DFT results

At the LDA level, β-AlLi in #227 (P = 7.5 GPa) shows a density of states within about 0.2 eV of the Fermi level of 0.157 states/eV per atom and a mean Fermi velocity of 5.188 10⁵ m/s.

At the GW (G0W0 from PBE) level, orthorhombic TiBaO3 ((001) in-plane biaxial strain of +3%, no out-of-plane cell relaxation) shows a calculated band gap of 3.80 eV. When unstrained TiBaO3 (tetragonal, P4mm) is measured, the band gap is 3.2 eV (approximate).

According to rVV10, Ga2NCl in P3m1 has an energy of formation of -0.42 eV/atom.

At the MACE-MPA-0 (machine-learned potential) level, tetragonal Co3Pt2Fe2 in #139 ((100) in-plane biaxial strain of +3%, no out-of-plane cell relaxation) shows an energy relative to the unstrained cell of 31.19 meV/atom and a mean in-plane stress, positive in tension of 12.13 GPa.

At the PBE level, hexagonal ordered Ge1.5Si1.5N4 in #174 (biaxial ε_∥ = +1%, (0001) plane) shows a calculated smallest direct gap of 2.773 eV.

According to rev-vdW-DF2, trigonal NbAsBr in #156 has a volume of 22.6 Å³/atom.

According to r2SCAN, cubic AlNi2Mn in #225 has a net moment of 1.16 μB/atom.

At the PBE level, ilmenite FeTiO3 in #148 (biaxial ε_∥ = -1.2%, (0001) plane) shows a volume of 10.4 Å³/atom. When unstrained FeTiO3 (R-3) is measured, the volume is 10.53 Å³/atom (diffraction).